Calculated properties

According to DFT (r2SCAN), Pt2BaP4 [Immm, #71] has a formation enthalpy of -0.81 eV atom⁻¹.
At the BLYP level, D019 SnFe3 (+1% axial strain along [1-100] at fixed cross-section) shows a net magnetization of 1.79 μB/atom. In experiments on unstrained SnFe3 (P63/mmc), the saturation moment per atom is 1.7 μB (single crystal, 2 K, SQUID magnetometry).
According to hybrid DFT (HSE06), alpha-SrSiO3 [C2/c] has a shortest O–X distance (X in the first shell) of 1.589 Å and a d_max from O to its first coordination shell of 1.671 Å.
According to DFT-PBEsol, SnPbSe2 [R3m, #160] has a theoretical direct gap Eg,dir of 0.664 eV.
According to WC, Cu2RuSc3 [P4/mmm, #123] has a volume per atom of 16.3 Å³ per atom.
According to DFT (r2SCAN), KGaF4 [P4/mmm] has an electron effective mass m* of 0.53 mₑ.
At the vdW-DF3-opt1 level, Al7Ag [Fm-3m, #225] shows a DOS near EF (about ±0.2 eV) of 0.308 states/eV per atom.
According to GAM, TiZr2NbN4 [Pmm2, #25] has a DOS near EF (about ±0.2 eV) of 0.413 states/eV per atom.
According to TASK, Zn2SeTe [P3m1, #156] has an electron effective mass m* of 0.18 mₑ.
At the DFT-PBEsol level, WTiSi [P4/nmm, #129] shows a lowest zone-center optical phonon frequency (negative if imaginary) of 139.7 cm⁻¹.
According to PET-OMat-S (machine-learned potential), Rb2TlInTe2 [Pm] has a volume per atom of 44.3 Å³ per atom.
At the PET-OMAD-S (machine-learned potential) level, Rb2ICl [Amm2] shows a formation enthalpy of -1.75 eV atom⁻¹.